Q: What does WC give for Ni2MnIn (Fm-3m)?
A: The net spin moment is 1.1 μB/atom.
Experiment gives Ni2MnIn (Fm-3m) a saturation moment per atom of 1.143 μB (low-temperature magnetization).

Q: What does DFT (LDA) give for NiAs-type manganese monoselenide (P63/mmc, hexagonal) ((0001)-plane biaxial strain: -2%)?
A: The net spin moment is 0.0 μB/atom.

Task: estimate the DFT (r2SCAN) result for CoFe (Pm-3m, cubic).
Answer: net spin moment 2.4 μB/atom
Experiment gives it a saturation moment per atom of 2.35 μB (CsCl type (B2), atomically ordered).

Task: estimate the DFT (r2SCAN) result for Ba2FeCoO6 (Fm-3m, cubic).
Answer: net spin moment 0.7 μB/atom

Task: estimate the DFT (PBEsol) result for CoPd (R-3m, rhombohedral) ((10-10)-plane biaxial strain: +0.75%).
Answer: net spin moment 1.1 μB/atom
Experimentally, unstrained CoPd (alloy, Fm-3m) has a saturation moment per atom of 1.165 μB (magnetic induction).

Q: What does DFT (r2SCAN) give for RbK2Fe2O4 (Fdd2, orthorhombic)?
A: The net spin moment is 1.0 μB/atom.

Q: What does PBE+U give for KAgMnO2 (Ama2, orthorhombic)?
A: The net spin moment is 0.0 μB/atom.

Q: What does DFT (r2SCAN) give for a two-dimensional crystal of SnGeRhVTe6 (biaxial in-plane strain ε = +4.8%)?
A: The net spin moment is 0.2 μB/atom.

Task: estimate the PBEsol+U result for manganese(II) chromite (F-43m, cubic) ((001)-plane biaxial strain: -2%).
Answer: net spin moment 0.9 μB/atom
Experimentally, unstrained MnCr2O4 (spinel, Fd-3m) has a saturation moment per atom of 0.171 μB.

Task: estimate the DFT (PBEsol) result for Fe2O3 (R-3c) (+1% biaxial strain in the (10-10) plane).
Answer: net spin moment 0.4 μB/atom
As measured, unstrained Fe2O3 (γ) has a saturation moment per atom of 0.48 μB (0 K).

Task: estimate the DFT (PBEsol) result for CoNiZnSn (P4mm, tetragonal) ((001)-plane biaxial strain: -1.2%).
Answer: net spin moment 0.2 μB/atom

Task: estimate the DFT (PBE) result for NiBi2SnO6 (R3).
Answer: net spin moment 0.2 μB/atom

Q: What does DFT (LDA) give for WReS3Te (P3m1, trigonal)?
A: The net spin moment is 0.0 μB/atom.

Task: estimate the vdW-DF-cx result for RuCo3 (R-3m, rhombohedral).
Answer: net spin moment 1.0 μB/atom

Q: What does DFT (PBE) give for Y2Fe3Co4B3 (P6/mmm, hexagonal)?
A: The net spin moment is 0.6 μB/atom.

Q: What does DFT (PBEsol) give for Mn3Fe3Sn2N2 (P-4m2) (+0.8% biaxial strain in the (100) plane)?
A: The net spin moment is 1.2 μB/atom.

Task: estimate the DFT (PBE) result for NdGdV2O6 (P4/mmm, tetragonal) (remark: doubtful).
Answer: net spin moment 1.2 μB/atom

Q: What does DFT (PBEsol) give for Fe4Co3Ni (Cmmm) (+3% shear strain between [100] and [010])?
A: The net spin moment is 2.1 μB/atom.

Q: What does DFT (PBE) give for IrCo2Ni (P4/mmm, tetragonal) (at a pressure of 4 GPa) (remark: doubtful)?
A: The net spin moment is 1.0 μB/atom.

Q: What does PBE+U give for lithium manganese(III,IV) oxide (Imma, orthorhombic)?
A: The net spin moment is 1.0 μB/atom.

Task: estimate the PBE+U result for LaNi3B4O12 (R32, rhombohedral).
Answer: net spin moment 0.1 μB/atom

Q: What does DFT (LDA) give for NdSn2Pb (P4/mmm)?
A: The net spin moment is 0.9 μB/atom.

Task: estimate the DFT (LDA) result for manganese selenogallate (I-42m, tetragonal).
Answer: net spin moment 0.0 μB/atom

Q: What does DFT (r2SCAN) give for Ba3FeTa2O9 (C2/m, monoclinic)?
A: The net spin moment is 0.3 μB/atom.

Q: What does DFT (LDA) give for Fe2PtNi (Pmmm, orthorhombic) (+3% biaxial strain in (001), no Poisson relaxation)?
A: The net spin moment is 1.6 μB/atom.

Q: What does DFT (PBEsol) give for Ti3Co3Ge2Si (P-62m) (-4.5% biaxial strain in the (0001) plane)?
A: The net spin moment is 0.0 μB/atom.

Q: What does DFT (PBE) give for CrNbF6 (I4/mmm, tetragonal) ((001)-plane biaxial strain: +1.5%)?
A: The net spin moment is 0.4 μB/atom.

Q: What does DFT (LDA) give for ilmenite TiNiO3 (R-3)?
A: The net spin moment is 0.0 μB/atom.
In experiments on it, the saturation moment per atom is 0.446 μB (in a saturating field, 1.5 K, pulsed-field magnetisation).

Task: estimate the DFT (LDA) result for MoFeNi2 (Pmmm).
Answer: net spin moment 0.0 μB/atom

Q: What does DFT (PBE) give for Pt2MnSe3 (P-3m1, trigonal) (using the Pt2HgSe3 cell parameters)?
A: The net spin moment is 0.8 μB/atom.

Q: What does DFT (PBE) give for Ta4CoAl7 (Imm2)?
A: The net spin moment is 0.1 μB/atom.

Task: estimate the DFT (PBE) result for Co8Pt4Ge5 (I4/m, tetragonal).
Answer: net spin moment 0.3 μB/atom